DFT results

We ran r²SCAN+U on F$_{6}$FeHf [Immm] and found that its maximum on-site magnetic moment is 3.51 μB, its magnetisation μ$_{0M}$ is 0.00 T and its E(lowest non-FM order) − E(FM) is -1 meV per magnetic atom.

We ran r2SCAN meta-GGA on kullerudite (NiSe$_{2}$) and found that its maximum on-site magnetic moment is 1.17 μB and its magnetisation μ$_{0M}$ is 0.00 T.

We ran r2SCAN meta-GGA on BiCoO$_{3}$ [R3] and found that its maximum on-site magnetic moment is 2.72 μB, its magnetisation μ$_{0M}$ is 0.40 T and its E(lowest non-FM order) − E(FM) is 12 meV per magnetic atom. As measured, BiCoO3 (tetragonal perovskite, P4mm) has an ordered moment of 3.24 μB (for Co, 5 K, neutron powder diffraction).

We ran r²SCAN+rVV10 on KPbNbTcO6 [P4mm] and found that its maximum on-site magnetic moment is 1.46 μB, its magnetisation μ$_{0M}$ is 0.00 T and its E(lowest non-FM order) − E(FM) is -351 meV per magnetic atom.

When Ho2NiMnO6 [P21/c] is calculated with r²SCAN+U (remark: 4f moments left out), the maximum on-site magnetic moment is 2.70 μB, the magnetisation μ$_{0M}$ is 0.54 T and the E(lowest non-FM order) − E(FM) is 11 meV per magnetic atom.

We ran r²SCAN+U on Cl$_{3}$CoO$_{6}$ [P2$_{1}$/m] and found that its maximum on-site magnetic moment is 2.62 μB, its magnetisation μ$_{0M}$ is 0.00 T and its E(lowest non-FM order) − E(FM) is -4 meV per magnetic atom.

We ran r²SCAN+U on Cs$_{3}$Fe$_{2}$O$_{30}$W$_{9}$ [P1] (remark: the magnetic order is undecided) and found that its maximum on-site magnetic moment is 3.43 μB, its magnetisation μ$_{0M}$ is 0.02 T and its E(lowest non-FM order) − E(FM) is -1 meV per magnetic atom.

We ran r²SCAN+U on Co$_{5}$Li$_{3}$O$_{8}$ [P2/m] and found that its maximum on-site magnetic moment is 2.52 μB, its magnetisation μ$_{0M}$ is 0.00 T and its E(lowest non-FM order) − E(FM) is -13 meV per magnetic atom.

When Co3InN [Pm-3m] is calculated with DFT (PBE), the maximum on-site magnetic moment is 0.92 μB, the magnetisation μ$_{0M}$ is 0.59 T, the abs(P(E$_{F}$)) is 33 % and the E(lowest non-FM order) − E(FM) is 48 meV per magnetic atom.

We ran r²SCAN+U on La2NiO4 [I4/mmm] and found that its maximum on-site magnetic moment is 1.60 μB, its magnetisation μ$_{0M}$ is 0.00 T and its E(lowest non-FM order) − E(FM) is -139 meV per magnetic atom. Measurements on La2NiO4 (P42/ncm) find an ordered moment of 1.7 μB (for Ni, roughly).

We ran r²SCAN+U on Ni3O4 [Cmmm] and found that its maximum on-site magnetic moment is 1.66 μB, its magnetisation μ$_{0M}$ is 0.00 T and its E(lowest non-FM order) − E(FM) is -105 meV per magnetic atom.

We ran r2SCAN meta-GGA on Mn$_{2}$N$_{4}$Zr [Fd$\bar{3}$m] and found that its maximum on-site magnetic moment is 2.70 μB, its magnetisation μ$_{0M}$ is 0.92 T and its E(lowest non-FM order) − E(FM) is 3 meV per magnetic atom.

When Ba$_{2}$FeMnO$_{5}$ [Pma2] is calculated with r2SCAN meta-GGA, the maximum on-site magnetic moment is 3.48 μB, the magnetisation μ$_{0M}$ is 0.00 T and the E(lowest non-FM order) − E(FM) is -192 meV per magnetic atom.

When Mn2YRaO5 [P4/mmm, tetragonal] is calculated with r2SCAN meta-GGA, the maximum on-site magnetic moment is 3.58 μB, the magnetisation μ$_{0M}$ is 0.00 T, the abs(P(E$_{F}$)) is 0.0 % and the E(lowest non-FM order) − E(FM) is -117 meV per magnetic atom.

When FeS [Pnma] is calculated with r2SCAN meta-GGA, the maximum on-site magnetic moment is 3.13 μB, the magnetisation μ$_{0M}$ is 0.00 T, the abs(P(E$_{F}$)) is 0.0 % and the E(lowest non-FM order) − E(FM) is -195.3 meV per magnetic atom. Measurements on FeS (hexagonal) find an ordered moment of 4 μB (for Fe, neutron diffraction).

We ran r²SCAN+U on CrCs$_{3}$O$_{4}$ [Pnma] (remark: the magnetic order is undecided) and found that its maximum on-site magnetic moment is 0.77 μB, its magnetisation μ$_{0M}$ is 0.06 T and its E(lowest non-FM order) − E(FM) is 0.0 meV per magnetic atom.

We ran r2SCAN meta-GGA on Cl$_{3}$CsNi [P6$_{3}$/mmc] and found that its maximum on-site magnetic moment is 1.60 μB, its magnetisation μ$_{0M}$ is 0.00 T and its E(lowest non-FM order) − E(FM) is -3 meV per magnetic atom. Experimentally, Cl3CsNi (P63/mmc) has an ordered moment of 1.04 μB (for Ni, neutron scattering).

When As$_{3}$BiMn$_{2}$Sr$_{2}$ [Pm] is calculated with r2SCAN meta-GGA, the maximum on-site magnetic moment is 3.98 μB, the magnetisation μ$_{0M}$ is 0.00 T and the E(lowest non-FM order) − E(FM) is -407 meV per magnetic atom.

When Ba$_{2}$CeO$_{6}$Ta [C2/m] is calculated with r²SCAN+U (remark: the magnetic order is undecided), the maximum on-site magnetic moment is 0.93 μB, the magnetisation μ$_{0M}$ is 0.07 T and the E(lowest non-FM order) − E(FM) is 0.0 meV per magnetic atom.

We ran r2SCAN meta-GGA on GdCr2Si2 [I4/mmm] and found that its maximum on-site magnetic moment is 7.08 μB, its abs(P(E$_{F}$)) is 24 % and its E(lowest non-FM order) − E(FM) is -229 meV per magnetic atom.

We ran r²SCAN+rVV10 on CrCsP [P2$_{1}$/m] and found that its maximum on-site magnetic moment is 2.72 μB, its magnetisation μ$_{0M}$ is 0.10 T and its abs(P(E$_{F}$)) is 28 %.

We ran r²SCAN+U on FeAlO3 [R32] and found that its maximum on-site magnetic moment is 3.92 μB, its magnetisation μ$_{0M}$ is 0.00 T and its E(lowest non-FM order) − E(FM) is -107 meV per magnetic atom. In the lab, FeAlO3 (orthorhombic, Pna21) shows a saturation moment per atom of 0.08 μB (powder, approximate, spontaneous magnetization per Fe).

We ran r²SCAN+U on F$_{7}$RbTi$_{2}$ [P4/mmm] and found that its maximum on-site magnetic moment is 0.69 μB, its magnetisation μ$_{0M}$ is 0.00 T and its E(lowest non-FM order) − E(FM) is -24 meV per magnetic atom.

We ran r2SCAN meta-GGA on Cl$_{4}$MnNa$_{2}$ [Pbam] and found that its maximum on-site magnetic moment is 4.43 μB, its magnetisation μ$_{0M}$ is 0.00 T and its E(lowest non-FM order) − E(FM) is -2 meV per magnetic atom.

When Co3C [Pnma] is calculated with r2SCAN meta-GGA, the maximum on-site magnetic moment is 1.38 μB, the magnetisation μ$_{0M}$ is 1.27 T and the abs(P(E$_{F}$)) is 60 %.

When Cs4Fe3F10 [Cmce] is calculated with r²SCAN+U, the maximum on-site magnetic moment is 3.47 μB, the magnetisation μ$_{0M}$ is 0.00 T and the E(lowest non-FM order) − E(FM) is -9 meV per magnetic atom.

We ran r2SCAN meta-GGA on GdIrSn [P$\bar{6}$2m] and found that its maximum on-site magnetic moment is 7.10 μB, its magnetisation μ$_{0M}$ is 1.32 T, its abs(P(E$_{F}$)) is 0.0 % and its E(lowest non-FM order) − E(FM) is 4 meV per magnetic atom.

When Br$_{2}$Cl$_{2}$Li$_{2}$V [Cmmm] is calculated with r2SCAN meta-GGA, the maximum on-site magnetic moment is 2.47 μB, the magnetisation μ$_{0M}$ is 0.00 T and the E(lowest non-FM order) − E(FM) is -25 meV per magnetic atom.

When Cs$_{4}$Fe$_{2}$O$_{3}$Te$_{2}$ [P$\bar{3}$m1] is calculated with HSE06 hybrid DFT, the maximum on-site magnetic moment is 3.62 μB, the magnetisation μ$_{0M}$ is 0.00 T and the E(lowest non-FM order) − E(FM) is -319 meV per magnetic atom.

We ran HSE06 hybrid DFT on HeFe2F6 [Fm-3m] and found that its maximum on-site magnetic moment is 4.12 μB, its magnetisation μ$_{0M}$ is 0.00 T and its E(lowest non-FM order) − E(FM) is -155 meV per magnetic atom.

When CrO$_{2}$ [Pa$\bar{3}$] is calculated with r2SCAN meta-GGA, the maximum on-site magnetic moment is 2.04 μB, the magnetisation μ$_{0M}$ is 0.89 T, the abs(P(E$_{F}$)) is 100 % and the E(lowest non-FM order) − E(FM) is 93 meV per magnetic atom. In the lab, CrO2 (P42/mnm) shows a saturation magnetisation of 0.62 T (293 K).

We ran r2SCAN meta-GGA on Ga$_{3}$Sc$_{5}$ [I4/mcm] and found that its maximum on-site magnetic moment is 0.13 μB, its magnetisation μ$_{0M}$ is 0.07 T, its abs(P(E$_{F}$)) is 47 % and its E(lowest non-FM order) − E(FM) is 1 meV per magnetic atom.